With LDA, we obtain for Bi₅SnIn₂Ni₄ (No. 111) (remark: doubtful: it includes the strain energy of another functional's geometry) an enthalpy of formation of 0.10 eV atom⁻¹.

Calculations on the (11-20) surface of KCdBiCl6 (P312) (10.4 Å film) with AM05 yield a calculated lowest direct band-gap energy E_dir of 3.115 eV.

Calculations on Al₈Nb (No. 12) (close pair) with LAK (remark: doubtful: it includes the strain energy of another functional's geometry) yield an energy of the pair relative to the two isolated defects of 0.339 eV.

Calculations on a sheet of LiH2N with LDA yield a calculated largest energy gap near the Fermi level of 2.821 eV and a calculated electronic gap between occupied and empty levels of 2.821 eV.

With MS-PBEl, we obtain for CoTi₂ (No. 140) a density of states N(E) averaged over approximately EF ± 0.4 eV of 1.204 states/eV per atom.

With HSEsol+SOC, we obtain for YTaGe (P4/nmm) a density of states N(E) averaged over approximately EF ± 0.2 eV of 0.837 states/eV per atom.

Calculations on O-site S (S(O)) (next to 2 Ta) in cubic pyrochlore calcium pyrotantalate (1 in 28) with HSE06 yield an a-axis length of 10.53 angstrom, a mean dopant-site bond length (CN = 2) of 2.340 angstrom and an atomic volume change ΔΩ/Ω0 of 2.665 %.

With r2SCAN, we obtain for Ga₅PdSc₃ (No. 157) an a-axis length of 6.622 angstrom and a c-axis lattice parameter of 4.113 angstrom.

With r2SCAN, we obtain for In₄SbTe₃(100) (No. 139) (12.3 Å film) a density of states N(E) averaged over approximately EF ± 0.2 eV of 0.339 states/eV per atom.

With PBEsol, we obtain for Nb-site Sc (Sc(Nb)) in Mo₂Nb₂C₃ (No. 12) (1 in 8) a substitution energy E_sub of -0.78 eV.

Calculations on Co₅V₂Ta (No. 65) with r2SCAN yield a volume of 11.7 Å^3/atom.

With DD-RSH-CAM, we obtain for powellite (calcium molybdate) a calculated largest energy gap near the Fermi level of 6.503 eV and a calculated electronic gap between occupied and empty levels of 6.503 eV. When CaMoO4 (I41/a) is measured, the band gap is 3.87 eV (powder, optical band gap).

Calculations on Al-site Ge (Ge(Al)) (next to 6 Al and 6 Rh) in Al₅Rh₂ (No. 194) (1 in 20) with r2SCAN yield a substitution energy E_sub of 1.75 eV.

With vdW-DF-cx, we obtain for Mn substituting for Si in Nb3Si2 (P4/mbm) (1 in 12) (remark: doubtful: it includes the strain energy of another functional's geometry) a substitution energy E_sub of 1.71 eV.

With r2SCAN, we obtain for CuSbF6 (Fm-3m) an a-axis length of 8.066 angstrom.

Calculations on a neutral Al-on-Ni antisite in CaNi3Al2 (P6/mmm) (36-atom cell) with HSE06 yield a density of states N(E) averaged over approximately EF ± 0.4 eV of 0.342 states/eV per atom.